Q: What does PBEsol give for cubic CsORb [F-43m, No. 216] ((001) in-plane biaxial strain of -1.5%) (remark: without LO-TO splitting)?
A: The highest optical phonon frequency at Γ is 167 1/cm.

Q: What does MACE-MPA-0 (machine-learned potential) give for SnSiO3 [R-3] (remark: without LO-TO splitting)?
A: The highest optical phonon frequency at Γ is 742 1/cm.

Q: What does PBE give for alpha-Ti ((0001) in-plane biaxial strain of -1.6%) (remark: without LO-TO splitting)?
A: The highest optical phonon frequency at Γ is 184 1/cm.

Task: estimate the PET-OMAD-S+D3(BJ) (machine-learned potential) result for monoclinic AgInO8W2 [P2, No. 3] (remark: without LO-TO splitting).
Answer: highest optical phonon frequency at Γ 866 1/cm

Q: What does MACE-MPA-0 (machine-learned potential) give for hexagonal H6LaO6Y [P-6, No. 174] (remark: without LO-TO splitting)?
A: The highest optical phonon frequency at Γ is 3686 1/cm.

Q: What does PET-OMat-S (machine-learned potential) give for tetragonal AlCuNi [I4mm, No. 107] (remark: without LO-TO splitting)?
A: The highest optical phonon frequency at Γ is 302 1/cm.

Task: estimate the PET-OMat-S (machine-learned potential) result for rhombohedral FeNiPdPt [R3m, No. 160] (remark: without LO-TO splitting).
Answer: highest optical phonon frequency at Γ 275 1/cm

Q: What does PBE give for cubic Cr2MoTi [Fm-3m, No. 225] (remark: without LO-TO splitting)?
A: The highest optical phonon frequency at Γ is 304 1/cm.

Task: estimate the LDA result for B1 NSc (remark: without LO-TO splitting).
Answer: highest optical phonon frequency at Γ 315 1/cm
In the lab, NSc (Fm-3m) shows a highest zone-centre phonon of 340.7 cm⁻¹ (film, spectroscopic ellipsometry).

Task: estimate the SevenNet-0 (machine-learned potential) result for rhombohedral Cl12Cs4GeTi [R-3m, No. 166] (remark: without LO-TO splitting).
Answer: highest optical phonon frequency at Γ 329 1/cm

Task: estimate the PBE result for rhombohedral SeTeZn2 [R3m, No. 160] ((0001) in-plane biaxial strain of -2%) (remark: without LO-TO splitting).
Answer: highest optical phonon frequency at Γ 204 1/cm

Task: estimate the PBE+D3(BJ) result for rock-salt LaP [Fm-3m, No. 225] (+3% biaxial strain parallel to (001), zero out-of-plane strain) (remark: without LO-TO splitting).
Answer: highest optical phonon frequency at Γ 193 1/cm

Q: What does PBEsol give for orthorhombic Ge2O8SiZr [Cmmm, No. 65] ((001) in-plane biaxial strain of +1.6%) (remark: without LO-TO splitting)?
A: The highest optical phonon frequency at Γ is 810 1/cm.

Task: estimate the LDA result for rhombohedral AlGa2S6Sc [R3, No. 146] (remark: without LO-TO splitting).
Answer: highest optical phonon frequency at Γ 380 1/cm

Q: What does Stillinger-Weber (force field) give for a 2D sheet of SeTeW (both in-plane lattice constants changed by -0.5%) (remark: without LO-TO splitting)?
A: The highest optical phonon frequency at Γ is 343 1/cm.

Q: What does PBE give for rhombohedral Ga2S3 [R-3c, No. 167] (cell parameters taken from In2S3) (remark: without LO-TO splitting)?
A: The highest optical phonon frequency at Γ is 238 1/cm.
In experiments on unstrained Ga2S3 (Cc), the highest zone-centre phonon is 407 cm⁻¹ (powder, Raman scattering).

Task: estimate the PBEsol result for LaYAl2O6 [P4/mmm] (+0.8% uniaxial strain along [001]) (remark: without LO-TO splitting).
Answer: highest optical phonon frequency at Γ 789 1/cm

Task: estimate the LDA result for WC-type MoN (remark: without LO-TO splitting).
Answer: highest optical phonon frequency at Γ 523 1/cm

Q: What does PBE give for cubic B6La [Pm-3m, No. 221] (at p = 10 GPa) (remark: without LO-TO splitting)?
A: The highest optical phonon frequency at Γ is 1353 1/cm.
In experiments on B6La (Pm-3m) at ambient pressure, the highest zone-centre phonon is 1258 cm⁻¹ (single crystal, A1g mode, highest of the Raman-active modes, Raman scattering).

Task: estimate the GFN1-xTB (tight binding) result for rhombohedral GeSi [R3m, No. 160] (+1% biaxial strain parallel to (0001), zero out-of-plane strain) (remark: without LO-TO splitting).
Answer: highest optical phonon frequency at Γ 391 1/cm
Experimentally, Si0.5Ge0.5 (diamond-type random alloy, Fd-3m) has a highest zone-centre phonon of 490 cm⁻¹ (film, 300 K, Raman scattering).

Q: What does LDA give for tetragonal AgAl3 [P4/mmm, No. 123] (remark: without LO-TO splitting)?
A: The highest optical phonon frequency at Γ is 292 1/cm.

Task: estimate the MACE-MPA-0 (machine-learned potential) result for TiNiGe [P4/nmm] (remark: without LO-TO splitting).
Answer: highest optical phonon frequency at Γ 274 1/cm

Q: What does PBE+D3(BJ) give for 3R-MoSe2 [R3m, No. 160] ((0001) in-plane biaxial strain of -1%) (remark: without LO-TO splitting)?
A: The highest optical phonon frequency at Γ is 349 1/cm.
As measured, MoSe2 (2H, P63/mmc) has a highest zone-centre phonon of 353 cm⁻¹ (few layers, film, 2 layers, 300 K, confocal Raman).

Q: What does PET-OMAD-S (machine-learned potential) give for cubic K3Sb [Fm-3m, No. 225] (at p = 1 GPa) (remark: without LO-TO splitting)?
A: The highest optical phonon frequency at Γ is 124 1/cm.

Task: estimate the r2SCAN result for Ga3AsP2O12 [C2] (-0.8% biaxial strain in the (100) plane) (remark: without LO-TO splitting).
Answer: highest optical phonon frequency at Γ 1185 1/cm

Q: What does PBEsol give for rock-salt HfN [Fm-3m] (remark: without LO-TO splitting)?
A: The highest optical phonon frequency at Γ is 511 1/cm.

Q: What does PET-MAD-S 1.6 (machine-learned potential) give for trigonal Al2CHf4N [P-3m1, No. 164] (remark: without LO-TO splitting)?
A: The highest optical phonon frequency at Γ is 612 1/cm.

Task: estimate the optB88-vdW result for TaNbIr2 [P4/mmm] (+1.6% biaxial strain in the (001) plane) (remark: without LO-TO splitting).
Answer: highest optical phonon frequency at Γ 222 1/cm

Q: What does PBEsol give for tetragonal KMgN2Y [P-4m2, No. 115] (at p = 2 GPa) (remark: without LO-TO splitting)?
A: The highest optical phonon frequency at Γ is 527 1/cm.

Q: What does PBE give for orthorhombic O6PbSn2Sr [Pmm2, No. 25] (remark: without LO-TO splitting)?
A: The highest optical phonon frequency at Γ is 697 1/cm.

Q: What does Stillinger-Weber (force field) give for monoclinic Hg2STe3Zn2 [Pm, No. 6] (remark: without LO-TO splitting)?
A: The highest optical phonon frequency at Γ is 393 1/cm.

Task: estimate the MACE-MPA-0 (machine-learned potential) result for trigonal MgN2Sn [P3m1, No. 156] (at p = 16 GPa) (remark: without LO-TO splitting).
Answer: highest optical phonon frequency at Γ 685 1/cm